First-principles data

Zr<sub>4</sub>InSiN<sub>2</sub> (P-6m2) by PET-OMat-S (machine-learned potential) → lowest zone-center optical phonon frequency (negative if imaginary) 69.92 cm^-1
ZrAl<sub>2</sub> (zirconium dialuminide) (P6/mmm), -1.5% uniaxial deformation along [1-100] by HSE → electronic DOS in a window of about ±0.2 eV centered on the Fermi energy 0.292 states/eV per atom, average v<sub>F</sub> 8.160 10⁵ m/s, elastic strain energy 2.282 meV/atom, σ (uniaxial, tension positive) -2.705 GPa
Ti<sub>3</sub>Cu<sub>2</sub> (I4/mmm) by HSE12s+SOC → electronic DOS in a window of about ±0.2 eV centered on the Fermi energy 0.791 states/eV per atom
RuAg (P3m1) by DFT-LDA (remark: doubtful: it includes the strain energy of another functional's geometry) → E<sub>form</sub> 0.4 eV/atom
Pb<sub>3</sub>SnS<sub>4</sub> (C2/m), under biaxial strain of +1.5% in the (001) plane by r²SCAN → lowest zone-center optical phonon frequency (negative if imaginary) -71.98 cm^-1
WNi<sub>8</sub> (I4/mmm) by HSE → electronic DOS in a window of about ±0.2 eV centered on the Fermi energy 0.553 states/eV per atom
FeC<sub>2</sub>N<sub>2</sub>S<sub>2</sub> (P-1) by rVV10 (remark: doubtful) → unit-cell edge length b 6.792 Å, unit cell dimension c 7.060 Å
CrSbF<sub>6</sub> (R-3) by r²SCAN → harmonic average of the effective mass of holes over crystal directions 3.612 m_0
r-boron nitride, under biaxial strain of -0.75% in the (0001) plane by HSE → calculated direct gap E<sub>g</sub>,dir 6.180 eV; vs experiment: BN (hexagonal (h-BN), P63/mmc): smallest direct gap 6.4 eV (film, 300 K, photocurrent spectroscopy)
B<sub>4</sub>AsSb<sub>3</sub> (I-42m) by GGA-PBEsol → calculated band-gap energy 0.7 eV
CaS<sub>3</sub> (calcium trisulfide) (Aea2) by r²SCAN (remark: doubtful) → mean electronic dielectric constant ε<sub>∞</sub> 5.508, long-wavelength refractive index n<sub>∞</sub> averaged over polarisation directions 2.347
SrAu<sub>2</sub>Sn<sub>2</sub> (I4/mmm) by MACE-MPA-0 (machine-learned potential) → C<sub>44</sub> 15.60 GPa, Poisson's ratio from the Hill-averaged bulk and shear moduli 0.384, speed of sound (longitudinal, polycrystalline) 2.833 km s⁻¹, aggregate shear-wave velocity V<sub>S</sub> 1.228 km s⁻¹, elastic-constant Debye temperature T<sub>D</sub> 139.1 K
CuGeAsS (R3m) by r²SCAN (remark: doubtful) → κ<sub>L</sub>,c(300 K) 13.13 W/mK
BeMg4S5 (I-4m2) by r2SCAN+rVV10 → cell volume per atom 21 Å^3/atom
BeSe (beryllium selenide) (P-3m1), lattice parameters set to BeS values by HSE06+BSE → lowest direct exciton binding energy 0.351 eV, index of refraction at 589 nm (excitons included) 2.635
ZrGe (zirconium monogermanide) (Cmcm) by HSE → electronic DOS in a window of about ±0.2 eV centered on the Fermi energy 0.273 states/eV per atom, average v<sub>F</sub> 5.046 10⁵ m/s
PtSi<sub>2</sub> (Fm-3m) by PET-OMAD-S (machine-learned potential) → Poisson's ratio from the Hill-averaged bulk and shear moduli 0.425, speed of sound (longitudinal, polycrystalline) 4.550 km s⁻¹, aggregate shear-wave velocity V<sub>S</sub> 1.641 km s⁻¹, elastic-constant Debye temperature T<sub>D</sub> 220.8 K
Sr2CN2BrI (Cm), on the lattice of Ba2CN2BrI by r²SCAN → ε(0) 10
CdAs<sub>2</sub>PbO<sub>6</sub> (R3) by DFT-LDA → calculated direct gap E<sub>g</sub>,dir 1.635 eV
Sc4AlGaN2 (P-6m2) by optB86b-vdW → electronic DOS in a window of about ±0.2 eV centered on the Fermi energy 0.554 states/eV per atom
NiYSe (Amm2) by r²SCAN → E<sub>form</sub> -1.2 eV/atom
Na2HgSnSe3S (P1) by SevenNet-0 (machine-learned potential) → cell volume per atom 31 Å^3/atom
SrPb<sub>3</sub>O<sub>4</sub> (I4mm) by HSE (remark: doubtful) → harmonic average of the effective mass of holes over crystal directions 2.104 m_0
Ca<sub>2</sub>Ga<sub>4</sub>SO<sub>7</sub> (R3m) by r²SCAN → lowest zone-center optical phonon frequency (negative if imaginary) 36.73 cm^-1, mean electronic dielectric constant ε<sub>∞</sub> 4.136, long-wavelength refractive index n<sub>∞</sub> averaged over polarisation directions 2.034, n<sub>e</sub> − n<sub>o</sub> 0.027
ordered NaAuBaTe<sub>1.5</sub>Se<sub>0.5</sub> (P1) by PET-OMat-S (machine-learned potential) → cell volume per atom 35 Å^3/atom
CdI2-type silicon disulfide, +0.5% uniaxial deformation along [11-20] by vdW-DF3-opt2 → elastic strain energy 0.262 meV/atom, σ (uniaxial, tension positive) 0.927 GPa
K2TlInCl8 (I-4) by r2SCAN+rVV10 → cell volume per atom 29 Å^3/atom
SrMg<sub>4</sub>Sc (F-43m), +2.4% uniaxial deformation along [110] by HSE → cell volume per atom 27 Å^3/atom
Tl<sub>3</sub>In<sub>2</sub>I<sub>5</sub> (C2/m) by PET-MAD-S 1.6 (machine-learned potential) → cell volume per atom 43 Å^3/atom
LaGaO<sub>3</sub> (lanthanum gallate) (P6<sub>3</sub>/mmc) by r²SCAN → lowest zone-center optical phonon frequency (negative if imaginary) 44.27 cm^-1, mean electronic dielectric constant ε<sub>∞</sub> 4.119, long-wavelength refractive index n<sub>∞</sub> averaged over polarisation directions 2.030, n<sub>e</sub> − n<sub>o</sub> -0.018
Sn3SiGe4 (R3m) by optB88-vdW → cell volume per atom 28 Å^3/atom
Zr<sub>4</sub>CN<sub>3</sub> (Cmmm) by HSE → electronic DOS in a window of about ±0.2 eV centered on the Fermi energy 0.237 states/eV per atom